Computed values

Within HSE06, Fe_Cu in α-copper indium diselenide (doped with 12.5% iron) (remark: doubtful: the moment doesn't fit the electron count, so bands are partly filled on this k-mesh) is found to have a calculated largest eigenvalue gap in the neighborhood of the Fermi level of 0.542 eV, a calculated occupied-unoccupied gap of 0.000 eV, a net μ_spin per cell of 3.25 μ_B and a largest single-site spin moment (m_max) of 3.126 μ_B. Measurements on undoped CuInSe2 (I-42d) find a band gap of 1.04 eV (298 K).
B_C (site 1 of 4) in Si8C7Ge (space group Amm2) (1-in-14 replacement) was studied in HSE06, where its calculated largest eigenvalue gap in the neighborhood of the Fermi level equals 0.223 eV and its calculated occupied-unoccupied gap equals 0.000 eV.
Within LDA, Cl_I (site 3 of 6) in rhenium triiodide (space group P2_1/m) (1-in-18 replacement) is found to have a calculated largest eigenvalue gap in the neighborhood of the Fermi level of 0.866 eV and a calculated occupied-unoccupied gap of 0.866 eV.
S_O (next to 1 Ta) in 1:2 ordered perovskite barium calcium tantalate (doped with 11.1% sulfur) was studied in r2SCAN+D3(BJ)-ATM, where its calculated largest eigenvalue gap in the neighborhood of the Fermi level equals 2.861 eV and its calculated occupied-unoccupied gap equals 2.861 eV.
Within HSE06, neutral V_Cd in Pb2CdTe3 (space group P-3m1) (24-atom supercell) is found to have a calculated largest eigenvalue gap in the neighborhood of the Fermi level of 0.429 eV.
Neutral Na_W in spinel sodium tungstate (28-atom supercell) was studied in PBEsol (remark: doubtful: the cell, or its vacuum, may be too small for this result), where its calculated largest eigenvalue gap in the neighborhood of the Fermi level equals 3.482 eV.
Within r2SCAN0, Ge_Al in aluminum niobate (space group I4_1md) (1-in-6 replacement) is found to have a calculated largest eigenvalue gap in the neighborhood of the Fermi level of 2.347 eV, a calculated occupied-unoccupied gap of 2.179 eV, a net μ_spin per cell of 1 μ_B and a largest single-site spin moment (m_max) of 0.534 μ_B.
Within LDA, InAlPAs (space group I212121) is found to have a calculated largest eigenvalue gap in the neighborhood of the Fermi level of 1.091 eV and a calculated occupied-unoccupied gap of 1.091 eV.
Within WC, Y substituting for Ba in BaTiO3 (space group Amm2) (1 in 8) is found to have a calculated largest eigenvalue gap in the neighborhood of the Fermi level of 2.117 eV and a calculated occupied-unoccupied gap of 0.000 eV. Experiment gives BaTiO3 (P4mm) a band gap of 3.3 eV (n-type).
Within HSE06, Sr_K (10-fold site) in K3PdH5 (space group P4/mbm) (1-in-12 replacement) is found to have a calculated largest eigenvalue gap in the neighborhood of the Fermi level of 3.444 eV, a net μ_spin per cell of 1 μ_B and a largest single-site spin moment (m_max) of 0.054 μ_B.
P_N (3-fold site) in thorium(IV) nitride (space group R-3m) (doped with 3.57% phosphorus) was studied in PBEsol, where its calculated largest eigenvalue gap in the neighborhood of the Fermi level equals 1.318 eV and its calculated occupied-unoccupied gap equals 1.318 eV. Experimentally, undoped Th3N4 (R-3m) has a band gap of 1.7 eV.
Neutral V_O in Ba2RuAlO6 (space group Fm-3m) (30-atom supercell) was studied in HSE06 (remark: not the ground state), where its calculated largest eigenvalue gap in the neighborhood of the Fermi level equals 0.603 eV, its calculated occupied-unoccupied gap equals 0.000 eV, its net μ_spin per cell equals 5 μ_B and its largest single-site spin moment (m_max) equals 1.765 μ_B.